First-principles data

According to PET-MAD-S 1.6 (machine-learned potential), Ge2SnN4 (space group R3m) has a formation energy from the elements of 0.03 eV/atom.

At the HSE06@PBE level, rhombohedral ZnSiN2 (zinc silicon nitride) (space group R-3m) shows a calculated E_g (direct) of 4.085 eV.

At the DFT-PBEsol level, neutral V_Ga in a sheet of GaTe (gallium(II) telluride) (36-atom supercell) shows a geometric thickness (center to center of the outermost atoms) of 5.148 Å, a mean radial displacement of the defect's first coordination shell (positive outward) of -0.653 Å and a maximum displacement of a host atom from its unrelaxed position of 1.609 Å.

According to DFT-PBEsol, Sn_Ti (site 3 of 3) in triclinic Hf2Ti5N7 (space group P-1) (substitution level 1/10) has a cell length a of 3.085 Å, a unit-cell edge length b of 6.864 Å, a lattice constant c of 7.494 Å, a doped-site bond distance d_avg, averaged over the 6 nearest neighbours of 2.190 Å and a relative change in mean atomic volume of 2.538 %.

At the DFT-PBEsol level, neutral V_Zn (next to 3 S and 1 Te) in rhombohedral Zn2STe (space group R3m) (28-atom supercell) shows a calculated width of the largest electronic gap close to E_F of 0.951 eV and a calculated energy gap between occupied and unoccupied states of 0.000 eV. In experiments on undoped ZnS0.5Te0.5 (alloy), the band gap is 2.36 eV.

At the DFT-PBEsol level, Cu substituting for Ni in CoNi2Si6 (space group P-3m1) (25% Cu) shows a density of electronic states g(E) within roughly 0.4 eV on either side of the Fermi level of 0.245 states/eV per atom.

At the LAK level, BaSrZrRuO6 (space group F-43m) (remark: doubtful: it includes the strain energy of another functional's geometry) shows an energy relative to the composition-weighted average of Sr2ZrRuO6 and Ba2ZrRuO6 in their I4/m forms of 11.43 meV/atom.

According to PET-MAD-S 1.6 (machine-learned potential), the (010) surface of Zr2NbCN2 (space group Imm2) (6.8 Å film) has an E_surf of 1.48 J/m2.

According to DFT (r2SCAN), neutral V_S (site 2 of 2) in orthorhombic NiGaS2Br2 (space group Pmm2) (24-atom host supercell, chemical potentials taken from the elemental phases) (remark: doubtful: it includes the strain energy of another functional's geometry) has a defect formation energy of 0.58 eV.

At the DFT-PBEsol level, Si_P (next to 3 Al and 1 Ga) in trigonal Ga2AlP2As (space group P3m1) (substitution level 1/8) shows a calculated width of the largest electronic gap close to E_F of 0.856 eV and a calculated energy gap between occupied and unoccupied states of 0.000 eV.

According to PBE+D3(BJ), AlVSe4 (space group P2/m) has a formation energy from the elements of -0.60 eV/atom.

At the PW91 level, cubic Pt (platinum) (space group Fm-3m) shows a density of electronic states g(E) within roughly 0.4 eV on either side of the Fermi level of 1.564 states/eV per atom.

According to MACE-MPA-0 (machine-learned potential), monoclinic Ta2Nb2CN3 (space group C2/m) has a K_0 of 323 GPa.

According to DFT-PBE, neutral V_As in hexagonal In3N2As (space group P6_3mc) (36-atom supercell) has a mean radial displacement of the defect's first coordination shell (positive outward) of -0.279 Å and a maximum displacement of a host atom from its unrelaxed position of 0.397 Å.

According to DFT-PBEsol, cubic Ba2CaMoO6(110) surface (space group Fm-3m) (film 8.8 angstroms in thickness) has an E_surf of 0.96 J/m2.

According to DFT-PBEsol, N_O (next to 2 Mg and 4 Zn) in tetragonal Mg2ZnO3 (space group I4/mmm) (6.67% N-doped, under +0.75% (001) epitaxial strain) (remark: doubtful) has a M_tot per cell of 0.999 μB.

According to DFT-PBEsol, rhombohedral CdZn4S5(11-20) surface (space group R3m) (film 7.7 angstroms in thickness) has an E_surf of 0.46 J/m2.

According to DFT-PBEsol, neutral H_i in β-silicon nitride (28-atom supercell, N-rich conditions) has a defect formation energy of 3.51 eV.

At the PBE+D3(BJ) level, P substituting for Se (site 2 of 5) in W4Se5Te3 (space group P3m1) (20% P) (remark: doubtful) shows a M_tot per cell of 0.344 μB and a maximum spin magnetic moment on a single atom of 0.133 μB.

At the DFT-PBE level, trigonal MnNbP2(10-10) surface (space group P-3m1) (film 8.6 angstroms in thickness) shows an avg. NN distance r_NN of 2.387 Å, a slab thickness d between the centres of the outermost atoms of 7.924 Å and a minimum atomic pair distance r_min of 2.336 Å.

At the mBJ level, C_N (next to 3 Si) in hexagonal Ge3Si3N8 (space group P-6) (substitution level 1/16) (remark: doubtful) shows a M_tot per cell of 1 μB.

According to PBE+D3(BJ), an atomically thin sheet of hexagonal TaSe2 (tantalum diselenide) (space group P6_3/mmc) (thickness 1 layer) has a cleavage energy of 0.55 J/m2.

At the DFT-PBE level, Ge2Sn3SiN8 (space group Pm) shows a G_H of 49.05 GPa, a modulus of elasticity (Hill average) of 131.9 GPa, a Poisson's ratio (Hill) of 0.345 and an empirically estimated Vickers hardness of 7.406 GPa.

At the DFT-PBE level, neutral V_Sb (next to 1 Ga and 3 In) in monoclinic In2GaAlSb4 (space group Pm) (32-atom supercell) (remark: doubtful) shows a M_tot per cell of 0.309 μB and a maximum spin magnetic moment on a single atom of 0.030 μB.

According to DFT-PBE, P substituting for Te (site 1 of 4) in Cd3HgTe4 (space group R3m) (1 in 16) has a cell length a of 4.651 Å, a lattice constant c of 45.79 Å, a doped-site bond distance d_avg, averaged over the 4 nearest neighbours of 2.543 Å and a relative change in mean atomic volume of -2.281 %.

At the PBE+D3 level, neutral V_Bi in a sheet of BiInBr6 (32-atom simulation cell, biaxially strained in-plane by +2.4%) shows a valence band maximum below the vacuum level of 6.90 eV.

At the r2SCAN+D4 level, Rb_Ba in hexagonal BaAgBi (space group P6_3/mmc) (substitution level 1/8) shows a ΔE_sub of 1.76 eV.

According to DFT-PBEsol, hexagonal YRh5 (space group P6/mmm) has an atomic volume of 16.3 Å3/atom. In experiments on it, the volume is 16.38 Å³/atom (diffraction).

At the LAK level, tetragonal Sr2HfRuO6 (space group I4/m) shows a density of electronic states g(E) within roughly 0.4 eV on either side of the Fermi level of 0.241 states/eV per atom, a degree of spin polarisation around E_F of -99.88 % and a maximum spin magnetic moment on a single atom of 1.429 μB.

According to DFT-PBE, an atomically thin sheet of Pb3Si2C3 (remark: doubtful) has a vacuum work function of 4.08 eV.

According to r2SCAN+D3(BJ), Br_S in bulk Janus 2H-MoSSe (substitution level 1/8) has a cell length a of 3.245 Å, a lattice constant c of 12.73 Å, a doped-site bond distance d_avg, averaged over the 3 nearest neighbours of 2.632 Å and a relative change in mean atomic volume of 1.312 %.

According to DFT-PBE, neutral V_Ni in Heusler MnNi2In (32-atom host supercell, chemical potentials taken from the elemental phases) has a defect formation energy of 0.45 eV.